DFT results

formula, space group, system, experiment, functional, remark, theoretical smallest direct gap [eV]
Y2GeSiO7, Cm, -, -, HSE06@PBE, -, 6.307
trigonal GST-147, -, -, -, DFT-LDA, doubtful: the gap is so narrow that the bands may be crossed or inverted, 0.112
Na2CO3, C2/m, "+1.5% biaxial strain in the (001) plane, other dimensions held", -, PBEsol+D3(BJ), -, 4.123
Bi2ScIn3Sb2Te12, -, "sheet, +3% biaxial strain in its plane", -, r2SCAN+rVV10, -, 0.376
Sc2TaNbO8, I-4, -1% biaxial strain in the (001) plane, -, DFT (PBEsol), -, 3.809
tetragonal Ti2ScRbO6, I-42m, under 5 GPa, -, r2SCAN meta-GGA, -, 2.400
MgCdGeSiO6, R3, "+3% biaxial strain in the (0001) plane, other dimensions held", -, PBE0@PBE, -, 5.180
rhombohedral Zn4SnS3Se2, R3m, -, -, HSE06 hybrid DFT, -, 1.420
monoclinic WCu2S2Se2, P2, "[010] axis strained by +4.5%, remaining dimensions unchanged", -, rev-vdW-DF2, -, 1.454
Ca2AuAs, Fm-3m, -, -, DFT (PBEsol), -, 0.190
rhombohedral BiSbSe2Te, R3m, "+1.5% (0001) biaxial strain, out-of-plane dimension fixed", "unstrained BiSbSe2Te (alloy, R-3m): band gap = 0.26 eV (5 K, onset of infrared transmittance)", LDA (VWN), -, 0.276
orthorhombic ordered W0.5Mo0.5Se2, Pmmn, uniaxial strain ∥ [001]: -3%, "unstrained W0.5Mo0.5Se2 (alloy, P63/mmc): smallest direct gap = 1.6 eV (80 K, reflectance)", AM05, -, 0.986
Pb3GeSSe2Te, -, "2D sheet, uniaxial strain εxx = +1.5%, x ∥ shortest lattice vector", -, HSEsol, -, 1.508
PtSe2 (platinum diselenide), -, "2D sheet, biaxially strained in plane by +1.2%", -, DFT (PBEsol), -, 1.425
rhombohedral ordered AlTe0.5Se0.5, R3m, -, -, PBE0@PBE, -, 2.586
monoclinic Al2GaPAs2, Cm, -, -, r2SCAN meta-GGA, -, 1.954